* Co2FeMn (space group P2/m), +3% uniaxial strain along [100], other dimensions held: GGA-PBE average nearest-neighbour interatomic distance 2.458 Å, smallest first-neighbour distance of iron 2.451 Å, longest Fe bond length in the first coordination shell 2.550 Å
* FeB2 (space group Pnma), -1% biaxial strain in the (010) plane: GGA-PBEsol strain energy 3.261 meV per atom, average of the two in-plane principal stresses (tension taken as positive) -7.389 GPa
* CrFeBi2 (space group P-3m1): GGA-PBE magnetic moment 1.2 μB per atom
* AuIrMo6 (space group Pm-3): GGA-PBE (remark: without LO-TO splitting) highest phonon wavenumber at q = 0 (without LO–TO splitting) 241 cm⁻¹
* tetragonal HfO2, +1.6% uniaxial strain along [100]: vdW-DF2 volume 12 Å3/atom [expt.: unstrained HfO2 (P21/c): volume 11.53 Å³/atom (diffraction)]
* TaTiCrN3 (space group P3m1): GGA-PBE (remark: doubtful) formation energy per atom -0.9 eV per atom
* NiCoFe (space group P3m1): MACE-MPA-0 (machine-learned potential) volume 11 Å3/atom
* δ2-MoN: r²SCAN (remark: doubtful) Fermi-surface average of v_F 3.455 10⁵ m/s
* ferroelectric TaLiO3 (space group R3c), +1.5% uniaxial strain along [11-20]: HSE06@PBE computed smallest direct gap 5.599 eV [expt.: unstrained TaLiO3 (R3c): smallest direct gap 4.9 eV (298 K)]
* SnMgO2 (space group P4mm): LDA (VWN) computed band gap E_g 1.5 eV
* VNbTa2Si4 (space group Pmmm): GGA-PBE formation energy per atom -0.3 eV per atom
* W2MoCrN4 (space group P-3m1), -3% uniaxial strain along [0001], other dimensions held: r2SCAN+rVV10 (remark: doubtful: the average over energy may be far from the value at the Fermi level itself, and can even change the other way) mean density of states in a window of roughly ±0.2 eV centred on E_F 0.418 states/eV per atom
* W2MoSi6 (space group C2/m), -0.5% biaxial strain in the (010) plane: GGA-PBEsol lowest zone-center optical phonon frequency (negative if imaginary) 130.6 cm⁻¹
* fcc Ir: vdW-DF-cx mean density of states in a window of roughly ±0.2 eV centred on E_F 0.910 states/eV per atom, Fermi-surface average of v_F 8.033 10⁵ m/s, G_H 224.4 GPa, isotropic Young's modulus in the Voigt–Reuss–Hill (VRH) scheme 560.7 GPa, elastic tensor component C11 593.2 GPa, elastic tensor component C12 263.4 GPa [expt.: shear modulus 210 GPa (fcc, 298 K, annealed), Young's modulus 517 GPa (fcc, 293 K, static), C11 600 GPa (single crystal, 294 K), C12 242 GPa (single crystal, 300 K)]
* Ni3Co3FeMn (space group P4mm): GGA-PBEsol volume 11 Å3/atom
* TiMoAlC (space group P-6m2), at 8 GPa: PBEsol+SOC computed band gap E_g 0.0 eV